First-principles data

LuScAl2O6 in P2_1/m, #11, (121) surface plane, against: InP by band alignment (HSE06, as a correction to r2SCAN) => ΔEc relative to InP (HSE06) 2.89 eV, HSE06 VBO for holes coming from InP 2.55 eV, limiting band-offset barrier for carriers from InP at the most stable face (HSE06) 2.55 eV
Hg3Ge20Si3 in Pm-3n, #223 by r2SCAN => shear modulus μ 48 GPa, elastic modulus 117 GPa
CoOsO4 in C2/m by HSE06 => formation energy -1.05 eV per atom
Ba2GaTaO6 in P63mc, (0001) surface by r2SCAN => surface energy per unit area 1.30 J m-2
Ni12GaTe20Br3 in P-3m1 by r2SCAN+rVV10 => cell volume per atom 24.0 Å³/atom
Na3Pd4Sc3Te14 in R3m, #160 by r2SCAN+rVV10 => B0 45 GPa
RhCuAl2 in Fm-3m, #225 by r2SCAN => calculated band gap Eg 0.00 eV
Ag2Al2TeSe3 in C2 by HSE06 => calculated lowest direct bandgap 2.20 eV, calculated Eg (with SOC) 2.11 eV
HfO2 in P-3m1, #164 by r2SCAN => cell volume per atom 14.6 Å³/atom [experiment: HfO2 (P21/c): volume 11.53 Å³/atom (diffraction)]
Zr2SiSeS in P4/nmm, #129, (001) surface plane, slab: large by r2SCAN => r2SCAN-calculated hydrogen adsorption energy ΔE_H 0.27 eV, DFT-r2SCAN CO adsorption energy -0.80 eV, E_ads(H) − E_ads(CO) (r²SCAN) 1.07 eV
Ni2In2Sn in P3m1, (10-12) surface, no spin by r2SCAN => surface energy per unit area 0.91 J m-2
CsCuTe in Cmcm, #63 by r2SCAN => cell volume per atom 41.1 Å³/atom
In2O3 in Pbca, #61 by HSE06 => calculated band gap Eg 2.67 eV [experiment: In2O3 (Ia-3): band gap 2.72 eV (single crystal, indirect, optical absorption)]
TaNi4IrCuTe2 in C2/m, #12 by r2SCAN => cell volume per atom 15.7 Å³/atom
Mn3N in Pmma, #51, (001) surface plane, slab: large by RPBE (remark: relaxed again to a c axis 7% shorter than its try's) => ΔE_C (RPBE) 1.38 eV, ΔE_O (RPBE) -0.38 eV, RPBE adsorption energy difference E_ads(C) − E_ads(O) 1.76 eV
Ti4ZnN2 in Cmcm, #63 by r2SCAN => formation energy -1.28 eV per atom